Nb4Ni3PdTa4 [I4mm] / DFT (PBEsol) / bulk elastic modulus 208 GPa
CGa2Mo2 [P6_3/mmc] / PET-OMAD-S (machine-learned potential) / bulk elastic modulus 136 GPa [measured: bulk modulus 139 GPa (synchrotron X-ray diffraction in a diamond anvil cell)]
HgSe3Te2Zn4 [R3m] / Stillinger-Weber (force field) / bulk elastic modulus 68 GPa
CNNbZr [P4/mmm] / PET-OMAD-S (machine-learned potential) / bulk elastic modulus 258 GPa
GaAl2BSb4 [P3m1] / PET-MAD-S 1.6 (machine-learned potential) / bulk elastic modulus 57 GPa
Nb2ReZn [P4/mmm] / HSE06 hybrid DFT / bulk elastic modulus 198 GPa
BIn3P4 [P-4m2] / GFN1-xTB (tight binding) / bulk elastic modulus 81 GPa
AuLaS2 [Pmma] / HSE06 hybrid DFT / bulk elastic modulus 51 GPa
BaNiZn2 [R-3m] / DFT (PBEsol) / bulk elastic modulus 54 GPa
Al4Nb4VW3 [P2/m] / DFT (PBEsol) / bulk elastic modulus 195 GPa
AgZnScSe3 [Cm] / DFT (PBEsol) / bulk elastic modulus 58 GPa
SeTeTi [F-43m] / r2SCAN meta-GGA / bulk elastic modulus 39 GPa
Cd3Be2SSe4 [R3m] / SevenNet-l3i5 (machine-learned potential) / bulk elastic modulus 48 GPa
LaIrPt [Imma] / MACE-MPA-0 (machine-learned potential) / bulk elastic modulus 156 GPa
K2S3SeTa2 [P3m1] / PET-OMat-S (machine-learned potential) / bulk elastic modulus 72 GPa
HfGe2SiO8 [I-4m2] / DFT (PBEsol) / bulk elastic modulus 194 GPa
AgB2CuS4 [I-4] / DFT (PBEsol) / bulk elastic modulus 116 GPa
CHf2N4 [P-3m1] / DFT (PBEsol) / bulk elastic modulus 177 GPa
AgMg2Ni [P4/mmm] / DFT (PBEsol) / bulk elastic modulus 83 GPa
Al2Co3Sc [P4/mmm] / DFT (PBEsol) / bulk elastic modulus 167 GPa
BaCaO4Pd [P2/m] / DFT (PBEsol) / bulk elastic modulus 95 GPa
Al5Nb3 [Fmm2] / MACE-MPA-0 (machine-learned potential) / bulk elastic modulus 145 GPa
BaGaScTe4 [P-42m] / MACE-MPA-0 (machine-learned potential) / bulk elastic modulus 20 GPa
AgPd2Sn2 [P3m1] / PET-OMat-S (machine-learned potential) / bulk elastic modulus 96 GPa